When CN3NbTi3 (Amm2) is calculated with WC (remark: doubtful: it includes the strain energy of another functional's geometry), the formation energy from the elements is -1.75 eV per atom.
We ran GGA-PBEsol on N6Ta5Zr3 (C2/m) and found that its electronic DOS in a window of about ±0.4 eV centered on the Fermi energy is 0.439 states/eV per atom, its VRH shear modulus G is 130.8 GPa, its Young's modulus (Voigt–Reuss–Hill average) is 339.8 GPa, its νH is 0.299, its longitudinal acoustic velocity (polycrystalline average) is 6.109 km s⁻¹ and its shear sound speed (polycrystalline) is 3.273 km s⁻¹.
We ran rSCAN on Cd3PbS4 (Pm-3m) (remark: doubtful: it includes the strain energy of another functional's geometry) and found that its formation energy from the elements is -0.65 eV per atom.
We ran GGA-PBEsol on La5Y3Sb8 (R-3m) and found that its computed band gap Eg is 0.00 eV.
We ran MACE-MPA-0 (machine-learned potential) on F4K2O2Ru (C2/m) and found that its softest optical mode frequency at q = 0 (negative if unstable) is 61.02 cm^-1.
We ran rev-vdW-DF2 on C2SnZn2 (Imm2) and found that its electronic DOS in a window of about ±0.2 eV centered on the Fermi energy is 0.297 states/eV per atom.
We ran HSE06+D3 on ClInS (R3m) and found that its bulk modulus B0 is 22 GPa.
We ran r²SCAN on Ge (Im-3m) and found that its ρ is 6.462 g cm⁻³, its nearest-neighbor distance averaged over all atoms is 2.894 angstrom, its a-axis lattice constant is 3.342 angstrom and its mean bond length between the Ge site and its 8 nearest neighbours is 2.894 angstrom. As measured, Ge (diamond cubic, Fd-3m) has a density of 5.35 g/cm³ (given as specific gravity).
When AgF3Li2 (P-3m1) is calculated with LAK (remark: doubtful: the cell isn't fully relaxed), the conduction-band effective mass is 1.14 m_0.
We ran rVV10 on Al4Fe3Mn2 (P-3m1) (under an applied pressure of 12 GPa) and found that its electronic DOS in a window of about ±0.2 eV centered on the Fermi energy is 0.816 states/eV per atom, its spin polarization near EF is -25.69 % and its largest atomic spin magnetic moment is 1.636 μ_B.
When C5Si2Ta2Ti (P3m1) (under an applied pressure of 20 GPa) is calculated with OFR2, the atomic volume is 11.4 Å³ per atom.
When C4H8I4Sn (P-42_1c) (under an applied pressure of 1.5 GPa) is calculated with HSE06+D3(BJ), the computed band gap Eg is 4.08 eV.
When FeO4V (Cmmm) is calculated with r²SCAN, the atomic volume is 9.3 Å³ per atom. In experiments on FeO4V (Cmcm), the volume is 11.86 Å³/atom (diffraction).
We ran SevenNet-l3i5 (machine-learned potential) on Al4Fe5Pb (P4/mmm) and found that its formation energy from the elements is -0.18 eV per atom.
When KTaI6 (C2/m) is calculated with rev-vdW-DF2, the conduction-band effective mass is 0.71 m_0.
We ran GGA-PBEsol on Pt4Si5V (P3m1) ((0001) biaxial strain, ε = +1.6%) and found that its atomic volume is 16.3 Å³ per atom.
When ordered Cd0.2Zn0.8O (I4/mmm) is calculated with r²SCAN, the conduction-band effective mass is 0.19 m_0.
We ran AM05 on V3W5 (Cmmm) (remark: doubtful: it includes the strain energy of another functional's geometry) and found that its formation energy from the elements is -0.08 eV per atom.
We ran SevenNet-0 (machine-learned potential) on La3MgS (Pmmm) (remark: doubtful: it relaxed to a cell whose proportions differ from the given one's by over 8%) and found that its softest optical mode frequency at q = 0 (negative if unstable) is 40.49 cm^-1.
When GeS7Se3Ti4 (P3m1) is calculated with r2SCAN+rVV10, the electronic DOS in a window of about ±0.4 eV centered on the Fermi energy is 0.211 states/eV per atom.
When BiOPSr4 (I4mm) is calculated with SCAN+rVV10, the conduction-band effective mass is 0.25 m_0.
We ran MS2 on HfN3TaW (P3m1) and found that its electronic DOS in a window of about ±0.2 eV centered on the Fermi energy is 0.383 states/eV per atom.
When SrTiH4 (R-3m) is calculated with MACE-MPA-0 (machine-learned potential), the C44 is 37.79 GPa, the νH is 0.260, the longitudinal acoustic velocity (polycrystalline average) is 5.308 km s⁻¹, the shear sound speed (polycrystalline) is 3.022 km s⁻¹ and the θD from the mean sound velocity is 454.2 K.
We ran DD-PBE0 on BrCl3Cs2Ge (I4mm) (remark: doubtful: differences from other cells or methods may come from unequal k-meshes, smearings or other settings) and found that its computed minimum direct band gap is 2.847 eV.